First-principles data

We ran HSE06 on Ag2BiCl2F3 [P-1] and found that its volume is 24 Å³ per atom.

We ran r2SCAN on Ni$_{3}$Lu$_{4}$Si$_{3}$I [P-6m2] and found that its volume is 19 Å³ per atom.

We ran r2SCAN on FeNi$_{2}$Te$_{4}$ [C2/m] and found that its volume is 21 Å³ per atom.

We ran r2SCAN on ordered Ga$_{0.75}$Al$_{0.25}$N [Pmn2$_{1}$] and found that its volume is 11 Å³ per atom.

We ran PBEsol on orthorhombic RhLaO$_{3}$ and found that its volume is 12 Å³ per atom. Measurements on RhLaO3 (Pnma) find a volume of 12.43 Å³/atom (294 K, diffraction).

We ran r2SCAN+rVV10 on Ti$_{4}$C$_{2}$Bi$_{3}$ [Immm] and found that its volume is 20 Å³ per atom.

When Hg$_{10}$GdLiSe$_{4}$S$_{8}$ [P1] is calculated with r2SCAN+rVV10, the volume is 26 Å³ per atom.

We ran r2SCAN on OsSi$_{2}$P$_{4}$ [P2$_{1}$] and found that its volume is 16 Å³ per atom.